Task: estimate the MACE-MPA-0 (machine-learned potential) result for V2TiZr2N5 (space group R3m) (remark: without LO-TO splitting).
Answer: maximum zone-center phonon frequency (no LO-TO splitting) 497 cm^-1

When Ba2BiTaO6 (R-3) is measured, the band gap is 3.2 eV (film, 40 nm, optical absorption).
Q: What does PBE0 give for Ba2BiTaO6 (space group Pmm2)?
A: The calculated energy band gap is 3.62 eV.

Q: What does HSE06+D3(BJ) give for CN6O (space group Pnma) (+2.25% biaxial strain in the (001) plane, other dimensions held)?
A: The calculated lowest direct band-gap energy E_dir is 4.945 eV.

Task: estimate the GGA-PBEsol result for ScNb3Co8 (space group R3m).
Answer: electronic density of states near the Fermi level (within about 0.4 eV) 1.387 states/eV per atom